DFT results

tetragonal dimanganese boride by r2SCAN meta-GGA → volume 9.2 Å³ per atom [experimental value: volume = 9.29 Å³/atom (diffraction)]
MnIn15Te8S16 (space group Cm) by HSEsol → volume 31.0 Å³ per atom
TbCdSn2 (space group P4/mmm) by r2SCAN meta-GGA → volume 24.7 Å³ per atom
Cd3BeTe4 (space group P-43m) by r2SCAN+rVV10 → volume 31.2 Å³ per atom
Cu6GaO8 (space group Fm-3m) by r2SCAN meta-GGA → volume 12.2 Å³ per atom
Ga7AlO12 (space group P-1) by r2SCAN+rVV10 → volume 10.2 Å³ per atom
ruthenium oxide (RuO2) (space group P4_2/mnm) by r2SCAN meta-GGA → volume 10.5 Å³ per atom [experimental value: volume = 10.45 Å³/atom (diffraction)]
Y3Si4 (space group Immm), no spin by r2SCAN meta-GGA → volume 20.5 Å³ per atom
Ta2PdSe6 (space group C2/m) by r2SCAN+rVV10 → volume 22.3 Å³ per atom
Pr3Ni4Ga2 (space group C2/m) by r2SCAN meta-GGA → volume 19.2 Å³ per atom
epsilon-Hf3N2 by r2SCAN+rVV10 → volume 13.8 Å³ per atom
Ni24Ge8C (space group Pm-3m), non-spin-polarized by r2SCAN meta-GGA → volume 11.0 Å³ per atom
Ca3AsN (space group Pm-3m) by r2SCAN+rVV10 → volume 21.1 Å³ per atom [experimental value: Ca3AsN (Pnma): volume = 21.54 Å³/atom (diffraction)]
L12 HfPt3 by r2SCAN meta-GGA → volume 16.1 Å³ per atom [experimental value: HfPt3 (P63/mmc): volume = 15.83 Å³/atom (diffraction)]
Mg15ZrSi16O48 (space group Cmm2) by r2SCAN meta-GGA → volume 8.3 Å³ per atom
ordered KBr0.2Cl0.8 (space group R-3m) by r2SCAN meta-GGA → volume 32.1 Å³ per atom
ZnCrP2O7 (space group P-1) by r2SCAN+U → volume 11.1 Å³ per atom
SrRu2Ga2C (space group P4/mmm) by r2SCAN meta-GGA → volume 16.2 Å³ per atom
BaPd3Sn (space group Imma) by r2SCAN meta-GGA → volume 24.1 Å³ per atom
wurtzite-derived zinc antimony nitride by r2SCAN+rVV10 → volume 12.8 Å³ per atom
Sc2RhIn (space group Fm-3m) by r2SCAN meta-GGA → volume 19.4 Å³ per atom
Hf3Sn (space group Cmcm) by r2SCAN+rVV10 → volume 21.2 Å³ per atom
Mg7Sc16CrO32 (space group P-43m) by r2SCAN meta-GGA → volume 12.0 Å³ per atom
vanadium hemicarbide (V2C) (space group Pbcn) by r2SCAN meta-GGA → volume 10.8 Å³ per atom [experimental value: volume = 10.99 Å³/atom (diffraction)]
Bi4InSe5S2 (space group C2/m) by r2SCAN+rVV10 → volume 27.1 Å³ per atom
HfTa2Te6 (space group P-31m) by r2SCAN+D4 → volume 28.7 Å³ per atom
HfFeGe (space group P-62m) by r2SCAN meta-GGA → volume 15.6 Å³ per atom
IrPt (space group R-3m) by r2SCAN+D4 → volume 14.6 Å³ per atom
NbMoB (space group Cmcm) by r2SCAN meta-GGA → volume 12.9 Å³ per atom
Ba2TbSbO6 (space group Fm-3m) by r2SCAN meta-GGA → volume 15.1 Å³ per atom [experimental value: volume = 15.09 Å³/atom (diffraction)]
ScNi2In2 (space group P-3m1) by r2SCAN meta-GGA → volume 17.6 Å³ per atom
RuPt2 (space group Immm) by r2SCAN meta-GGA → volume 14.8 Å³ per atom